formula, symmetry, case, theory, remark, result, observed
monoclinic Pb2WO5, No. 12, -, r²SCAN, -, high-frequency dielectric constant ε∞ (r2SCAN) 4.33, -
(21-32) Nowotny phase Nb5Si3N surface, -, -, r²SCAN, -, surface energy 2.39 J/m^2, -
monoclinic Ta5Nb2W5, No. 12, -, r²SCAN, -, V/N 17.0 Å³/atom, -
(010) orthorhombic Ti4N surface, No. 53, -, r²SCAN, -, r2SCAN molecular adsorption energy of H2O -1.24 eV, -
monoclinic GaSb15Br48, No. 8, -, HSE06+D3, -, net magnetization 0.00 μ_B/atom, -
monoclinic BiBO3 (bismuth orthoborate), No. 14, -, HSE06, -, calculated energy band gap 4.35 eV, -
tetragonal PmZn2Al2, No. 139, -, r²SCAN, 4f moments left out, net magnetization 0.00 μ_B/atom, -
YWN2, P63/mmc, (10-11) surface, r²SCAN, -, surface energy 0.77 J/m^2, -
(201) tetragonal LaPt3As surface, No. 129, -, r²SCAN, -, energy of adsorption of OH (r²SCAN meta-GGA) -0.73 eV; energy of adsorption of OOH (r²SCAN meta-GGA) 2.56 eV; adsorption energy of OH relative to that of OOH at the r²SCAN level -3.291 eV, -
triclinic NaMg2Si3O8(OH), No. 2, (11-1)-oriented surface, r²SCAN, -, surface energy 1.01 J/m^2, -
tetragonal TlInTe2, I4/mcm, -, HSE06, -, calculated energy band gap 1.15 eV, band gap 0.86 eV (indirect)
orthorhombic Ag3B5O9, No. 19, -, r²SCAN, -, net magnetization 0.00 μ_B/atom, -
cotunnite hafnium(IV) oxide, No. 62, -, HSE06, -, calculated minimum direct band gap 4.98 eV; bandgap calculated with spin–orbit coupling (SOC) 4.92 eV, "HfO2 (monoclinic, P21/c): smallest direct gap 5.61 eV (powder, 300 K, diffuse reflectance), band gap 5.8 eV"
tetragonal Y2IrGa8, No. 123, -, r²SCAN, -, bulk modulus K 88 GPa, -
hexagonal CoSn8, No. 189, -, r2SCAN+rVV10, -, shear modulus G 11 GPa; E 30 GPa, -
orthorhombic ZrNbO4F, No. 17, -, HSE06, -, calculated energy band gap 4.69 eV, -